We ran mBEEF on MoPt$_5$(010) surface (Cmmm) (t$_{film}$ = 5.9 Å) and found that its electron work function is 5.38 eV.
In the lab, bulk Cr2AlC (P63/mmc) shows a band gap of 0 eV (a metal, no gap). When the (11-20) surface of Cr2AlC (R3m) (7.0 Å film) is calculated with HISS, the computed E$_{gap}$ is 0.00 eV.
We ran r2SCAN on the (010) surface of In3Ga2PAs4 (Cm) (6.2 Å film) and found that its valence band maximum below the vacuum level is 5.24 eV.
When ThCr2Si2-type SrCo$_2$Si$_2$(100) surface (t$_{film}$ = 3.9 Å) is calculated with PBEsol, the surface formation energy is 1.73 J/m^2.